ZrPtP2Br2 (Pm, No. 6) by rVV10 (remark: doubtful) -> density of states within about 0.2 eV of the Fermi energy 0.420 states/eV per atom
PdAuSn2 (P-3m1, No. 164), +1.5% axial strain along [0001] at fixed cross-section by PBE -> density of states within about 0.2 eV of the Fermi energy 0.384 states/eV per atom, mean magnitude of the group velocity on the Fermi surface 8.783 10⁵ m/s, strain energy 2.230 meV/atom, uniaxial stress σ (positive in tension) 1.886 GPa
CoAg3Cu2 (P4mm), at 1.5 GPa by PBE -> density of states within about 0.2 eV of the Fermi energy 0.729 states/eV per atom, degree of spin polarisation around EF -58.09 %, maximum atom-resolved spin moment 1.641 μB
Ir2RhNiAl4 (P4mm, No. 99) by r2SCAN+rVV10 -> density of states within about 0.2 eV of the Fermi energy 0.395 states/eV per atom
MoSn2Se6 (R-3, No. 148) by rev-vdW-DF2 -> density of states within about 0.2 eV of the Fermi energy 0.452 states/eV per atom
LaZn2Pt3 (Cmmm, No. 65), uniaxial strain ε = +1.6% along [010] by r2SCAN (remark: doubtful: the k-mesh, or the interpolation on it, may be too coarse) -> density of states within about 0.2 eV of the Fermi energy 0.488 states/eV per atom
BaPd2P2 (I4/mmm), started as C2/m by PBE (remark: doubtful) -> density of states within about 0.2 eV of the Fermi energy 0.425 states/eV per atom
TaNbCN (P3m1), +1.2% biaxial strain in the (0001) plane by optB88-vdW -> density of states within about 0.2 eV of the Fermi energy 0.648 states/eV per atom
elemental tantalum (Fm-3m, No. 225) by PW91 -> density of states within about 0.2 eV of the Fermi energy 1.238 states/eV per atom, mean magnitude of the group velocity on the Fermi surface 5.512 10⁵ m/s
ordered In0.5Ga0.5N (P4/mmm, No. 123) by r2SCAN+rVV10 (remark: doubtful) -> density of states within about 0.2 eV of the Fermi energy 0.060 states/eV per atom
ThGeSe (I4/mmm) by SCAN (remark: doubtful) -> density of states within about 0.2 eV of the Fermi energy 0.146 states/eV per atom
HfPtSi2 (Pmc21, No. 26), under biaxial strain of -3.6% in the (010) plane by TPSS -> density of states within about 0.2 eV of the Fermi energy 0.463 states/eV per atom
ordered Nb0.5Ta0.5W (P4mm, No. 99) by WC -> density of states within about 0.2 eV of the Fermi energy 0.596 states/eV per atom, mean magnitude of the group velocity on the Fermi surface 7.226 10⁵ m/s
Ti2NbTa2C5 (R3m), -3% uniaxial strain along [1-100] by PBEsol -> density of states within about 0.2 eV of the Fermi energy 0.290 states/eV per atom, strain energy 15.52 meV/atom, uniaxial stress σ (positive in tension) -15.82 GPa
L12 Pt3Zn (Pm-3m) by PW91 -> density of states within about 0.2 eV of the Fermi energy 0.983 states/eV per atom, GH 64.35 GPa, Hill Young's modulus EH 175.2 GPa, elastic stiffness coefficient c11 262.4 GPa, elastic stiffness coefficient c12 183.8 GPa, elastic stiffness coefficient c44 89.53 GPa
La2Pd2Cd (P4/mbm, No. 127) by PBE+SOC (remark: doubtful) -> density of states within about 0.2 eV of the Fermi energy 0.702 states/eV per atom
LuCoTeSe (P3m1), on the lattice of ScCoTeSe by LDA -> density of states within about 0.2 eV of the Fermi energy 0.661 states/eV per atom, mean magnitude of the group velocity on the Fermi surface 3.469 10⁵ m/s
B2 rhodium aluminide (Pm-3m, No. 221) by LAK (remark: doubtful) -> density of states within about 0.2 eV of the Fermi energy 0.233 states/eV per atom, mean magnitude of the group velocity on the Fermi surface 5.419 10⁵ m/s
TiGa3 (Pm-3m) by SCAN -> density of states within about 0.2 eV of the Fermi energy 0.504 states/eV per atom
GeNb3C3Sn (P3m1) by rev-vdW-DF2 -> density of states within about 0.2 eV of the Fermi energy 0.488 states/eV per atom
Nb3Mo2CN4 (Amm2, No. 38), under biaxial strain of +0.75% in the (001) plane by PBE -> density of states within about 0.2 eV of the Fermi energy 0.218 states/eV per atom, strain energy 2.654 meV/atom, average in-plane normal stress (+ tensile, − compressive) 5.497 GPa
TiNbCo4 (F-43m, No. 216) by r2SCAN -> density of states within about 0.2 eV of the Fermi energy 1.082 states/eV per atom, degree of spin polarisation around EF 30.26 %, maximum atom-resolved spin moment 1.511 μB
In3GaTe4 (Cmmm) by PBEsol -> density of states within about 0.2 eV of the Fermi energy 0.426 states/eV per atom, GH 18.79 GPa, Hill Young's modulus EH 49.99 GPa, νH 0.330, polycrystalline longitudinal elastic wave velocity vl 3.290 km/s, vt (polycrystal) 1.658 km/s
Nb2Ta3Ru3 (R-3m, No. 166), P = 3 GPa by PBE -> density of states within about 0.2 eV of the Fermi energy 0.976 states/eV per atom
InGaNSb (R3m, No. 160) by PW91 -> density of states within about 0.2 eV of the Fermi energy 0.205 states/eV per atom
iron disilicide (P4/mmm, No. 123), uniaxial strain ε = +1.5% along [100] by rVV10 -> density of states within about 0.2 eV of the Fermi energy 0.418 states/eV per atom, mean magnitude of the group velocity on the Fermi surface 2.178 10⁵ m/s, strain energy 2.233 meV/atom, uniaxial stress σ (positive in tension) 3.879 GPa
B2 iron monoaluminide, uniaxial strain ε = +1% along [001] by RPBE -> density of states within about 0.2 eV of the Fermi energy 1.159 states/eV per atom, mean magnitude of the group velocity on the Fermi surface 2.908 10⁵ m/s, degree of spin polarisation around EF -78.36 %, maximum atom-resolved spin moment 0.773 μB, strain energy 0.515 meV/atom, uniaxial stress σ (positive in tension) 1.310 GPa [experimental value: unstrained FeAl (Pm-3m): ordered moment 0 μB (for Fe)]
BaPbGe2O6 (P4/mmm, No. 123) by PBE (remark: doubtful) -> density of states within about 0.2 eV of the Fermi energy 0.059 states/eV per atom
BaAl2PbO6 (P4/mmm, No. 123), P = 1.5 GPa by AM05 -> density of states within about 0.2 eV of the Fermi energy 0.591 states/eV per atom
ordered Ta0.25Nb0.75N (R-3m, No. 166) by r2SCAN -> density of states within about 0.2 eV of the Fermi energy 0.440 states/eV per atom
InGa3N3Sb (Pmm2, No. 25) by r2SCAN -> density of states within about 0.2 eV of the Fermi energy 0.118 states/eV per atom
tantalum(IV) telluride, 2D sheet by optB86b-vdW -> density of states within about 0.2 eV of the Fermi energy 0.720 states/eV per atom